* CdI2-type SiS2 (P-3m1), at 8 GPa: LDA V/N 15.2 A^3/atom; vs observed: SiS2 (I-42d) at ambient pressure: volume 21.34 Å³/atom (diffraction)
* ordered Mg₀.₅Zn₀.₅Bi₂Se₄ (R3m, #160), lattice fixed to that of MgZnIn₄Se₈: PBEsol calculated bandgap 0.17 eV
* YSi₂ (C2/m, #12): HSE06 ΔEf -0.61 eV/atom
* CsCl-type LaIn: r²SCAN mass density 6.804 g cm⁻³, average nearest-neighbor distance 3.426 angstrom, unit cell dimension a 3.956 angstrom, avg. NN distance at the In site (8 neighbors) 3.426 angstrom; vs observed: a = 3.985 Å (CsCl type, 298 K)